HSE06 run on Na2HfSnSe4 (sodium hafnium tin selenide) (space group P2/m, no. 10) finished: calculated energy band gap = 0.33 eV
r2SCAN run on V3C2P (space group P63/mmc) finished: calculated energy band gap = 0.00 eV
r2SCAN run on Ti2Ni2PtCuAl2 (space group P-4m2, no. 115) finished: calculated energy band gap = 0.00 eV
r2SCAN run on intermetallic Tm2NiSn6 (space group Cmmm, no. 65) (remark: 4f levels left out) finished: calculated energy band gap = 0.00 eV
r2SCAN run on Ca3Rh4P4 (calcium rhodium phosphide) (space group I-43m, no. 217) finished: calculated energy band gap = 0.00 eV
HSE06 run on Sr2CaP2 (space group Cmc21) finished: calculated energy band gap = 2.11 eV
HSE06 run on Cs4OBrF (space group P21/m, no. 11) finished: calculated energy band gap = 2.77 eV
HSE06 run on LiZn4P3 (lithium zinc phosphide) (space group R-3m, no. 166) finished: calculated energy band gap = 1.14 eV
HSE06 run on MgGa2Se4 (space group P-42m) finished: calculated energy band gap = 2.29 eV [lab value: MgGa2Se4 (defect chalcopyrite-like, tetragonal, I-4): band gap = 2.96 eV (powder, 300 K, UV-Vis-NIR diffuse reflectance)]
HSE06 run on C24H12Cl4N4O2S8 (space group P-1) finished: calculated energy band gap = 0.00 eV
r2SCAN run on intermetallic Sc2Cu6Al5 (space group Pm-3, no. 200) finished: calculated energy band gap = 0.00 eV
HSE06 run on brownmillerite barium indium oxide finished: calculated energy band gap = 2.19 eV [lab value: optical gap = 2.94 eV (at an unstated temperature, by diffuse reflectance spectroscopy, on a polycrystal)]
HSE06 run on C10H17N3O5S (space group P21) finished: calculated energy band gap = 3.35 eV
HSE06 run on BaAu2SnS4 (space group I222) finished: calculated energy band gap = 1.51 eV
r2SCAN run on intermetallic Ta4Nb3Co6 (space group R-3m, no. 166) finished: calculated energy band gap = 0.00 eV
HSE06 run on TaICl3 (space group Immm, no. 71) finished: calculated energy band gap = 2.15 eV
HSE06 run on LiAl2Br8 (space group C2/m) finished: calculated energy band gap = 0.00 eV
r2SCAN run on Zr2PtSi2 (zirconium platinum silicide) (space group C2/m, no. 12) finished: calculated energy band gap = 0.00 eV
r2SCAN run on Cs2TlMg2F7 (space group I4/mmm) finished: calculated energy band gap = 5.39 eV
r2SCAN run on Pd8Al21 (space group I41/a) finished: calculated energy band gap = 0.00 eV
GW (G0W0 from r²SCAN) run on strontium magnesium tantalate (space group P-3m1, no. 164) finished: calculated energy band gap = 5.60 eV
HSE06 run on Na5LiCl6 (sodium lithium chloride) (space group C2/m, no. 12) finished: calculated energy band gap = 6.66 eV
HSE06 run on Cs2US3 (space group C2/m) finished: calculated energy band gap = 2.54 eV
r2SCAN run on intermetallic NiIr (space group P4/mmm, no. 123) finished: calculated energy band gap = 0.00 eV